DFT results

Calculations on MoAg [P4/nmm] with MACE-MPA-0 (machine-learned potential) yield a formation energy per atom of 0.42 eV per atom. Calculations on ordered Sn1.5Ge0.5C [P6_3mc] with DFT-PBEsol yield a volume of 19.5 A^3/atom. Calculations on tetragonal BiOBr [P4/nmm] (+1.5% uniaxial strain along [100]) with r²SCAN+D3(BJ) yield a c-axis lattice parameter of 8.107 Å, a density of 8.042 g/cc, a mean nearest-neighbour distance of 2.607 Å, a minimum first-shell coordination distance d_min of O of 2.319 Å, a longest O bond length in the first coordination shell of 2.341 Å and an average transverse strain of -0.647 %. As measured, unstrained BiOBr (E0_1 type, P4/nmm) has a = 3.93, c = 8.13 Å. As measured, unstrained BiOBr (tetragonal, P4/nmm) has a density of 8.082 g/cm³ (288 K). Calculations on CsCl-type YAu with DFT-PBEsol yield a bulk modulus B of 96 GPa. With vdW-DF-cx, we obtain for Ga3P2N [Cmc2_1] a calculated direct gap Eg,dir of 1.472 eV. With DFT-PBEsol, we obtain for NbAl2 [Fm-3m] a density of states within about 0.2 eV of the Fermi energy of 1.102 states/eV per atom and an average vF of 3.774 10⁵ m/s. With DFT (LDA), we obtain for KMgSb [P4/nmm] (-1.5% equibiaxial strain in (001)) a strain component in the direction normal to (001) of 1.169 %. Calculations on ordered In0.2Ga0.4Al0.4N [R3m] with DFT (r2SCAN) yield a harmonic mean of the directional hole effective masses of 0.673 m_e. With DFT (r2SCAN), we obtain for KBiSn2O6 [Fm-3m] a volume of 13.2 A^3/atom. With DFT-PBEsol, we obtain for cubic Laves phase ScNi2 a softest optical mode frequency at q = 0 (negative if unstable) of 112.4 cm-1. Calculations on CoNiCuAl3 [P3m1] with MACE-MPA-0 (machine-learned potential) yield a G_Hill of 64.59 GPa, a VRH-averaged elastic modulus E of 171.3 GPa, an elastic modulus C11 of 280.2 GPa, an elastic modulus C12 of 120.6 GPa, an elastic modulus C13 of 91.22 GPa and an elastic modulus C33 of 309.7 GPa. Calculations on InGa4AlAs6 [P3m1] (-1.5% strain along [0001], no Poisson relaxation) with DFT-PBEsol yield a calculated direct gap Eg,dir of 0.292 eV. With PET-OMAD-S (machine-learned potential), we obtain for GeSiC2 [P-4m2] a volume of 11.1 A^3/atom. Calculations on CdSnMgO3 [P4mm] with PBE+D3(BJ) yield a calculated direct gap Eg,dir of 1.312 eV. With DFT (r2SCAN), we obtain for Sr2BiTaO6 [R-3] (+2% equibiaxial strain in (0001)) a calculated direct gap Eg,dir of 2.626 eV. Calculations on MgMnAs2 [R3m] (on the lattice of MgIrAs2) with DFT (LDA) yield a density of states within about 0.2 eV of the Fermi energy of 0.562 states/eV per atom, an average vF of 3.582 10⁵ m/s, a near-EF spin polarization of 6.83 % and a max. atomic spin moment ms of 2.535 Bohr magnetons. Calculations on Co2CrFe3O8 [R-3m] (+0.75% equibiaxial strain in (0001)) with DFT-PBE yield a density of states within about 0.4 eV of the Fermi energy of 0.741 states/eV per atom, a near-EF spin polarization of -8.39 %, a max. atomic spin moment ms of 3.525 Bohr magnetons, a ΔE vs. the undeformed cell of 0.823 meV per atom and a mean in-plane stress (negative in compression) of 1.907 GPa. With MACE-MPA-0 (machine-learned potential), we obtain for RuCuAl2 [Cmme] a volume of 13.5 A^3/atom. With DFT (r2SCAN), we obtain for HfNb5N6 [C2/m] (-3.6% uniaxial strain along [100]) a density of states within about 0.4 eV of the Fermi energy of 0.321 states/eV per atom. With DFT (LDA), we obtain for rock-salt GaAs [Fm-3m] a formation energy per atom of -0.06 eV per atom. Measurements on GaAs (F-43m) find a formation enthalpy of -17.7 kcal/mol (298 K). With rSCAN, we obtain for Ga2AlSb3 [P3m1] (remark: doubtful: it includes the strain energy of another functional's geometry) a formation energy per atom of -0.26 eV per atom. With DFT (r2SCAN), we obtain for CuAu-I ordered In0.5Ga0.5As [P-4m2] a calculated band-gap energy of 0.29 eV. When In0.5Ga0.5As (alloy) is measured, the band gap is 0.8 eV (polycrystal, 100 K, direct, n = 5e16 to 2.5e18 cm-3, photoconductivity). Calculations on MgZnHgTe3 [Imm2] with HSE06@PBE yield a calculated direct gap Eg,dir of 1.537 eV. Calculations on normal spinel MgAl2O4 with DFT-PBEsol yield a bulk modulus B of 192 GPa. Measurements on it find a bulk modulus of 194 GPa (cubic spinel, single crystal, high-pressure single-crystal XRD). With PBE+D3(BJ), we obtain for cubic LaAlO3 [Pm-3m] (+1.5% axial strain in the [110] direction) a volume of 11.0 A^3/atom. Measurements on unstrained LaAlO3 (Pm-3m) find a volume of 11.08 Å³/atom (diffraction). With DFT-PBE, we obtain for RbYAg8 [C2/m] a softest optical mode frequency at q = 0 (negative if unstable) of 17.74 cm-1. With DFT (LDA), we obtain for zinc-blende BP (+3% equibiaxial strain in (001)) a volume of 11.8 A^3/atom. In the lab, unstrained BP (F-43m) shows a volume of 11.68 Å³/atom (diffraction). Calculations on Li2FCl [P4/mmm] with DFT (LDA) yield a calculated band-gap energy of 6.11 eV. With r²SCAN+rVV10, we obtain for ThAl [Cmcm] (+3.6% uniaxial strain along [100]) a volume of 27.0 A^3/atom. Calculations on Cd3SeTe2 [P3m1] (P3m1 chemical order, 17% hetero-pairs) with DFT-PBEsol yield a density of 5.834 g/cc, a mean nearest-neighbour distance of 2.723 Å, a length of lattice vector a of 4.481 Å and a c-axis lattice parameter of 21.98 Å. Calculations on Cu2BiSb [P-6m2] (-2% biaxial strain in the (0001) plane) with DFT-PBE (remark: doubtful) yield a mean in-plane stress (negative in compression) of -2.661 GPa. With MACE-MPA-0 (machine-learned potential), we obtain for LaMnSi2 [Cmcm] (+2% equibiaxial strain in (010)) a ΔE vs. the undeformed cell of 6.730 meV per atom and a mean in-plane stress (negative in compression) of 2.734 GPa.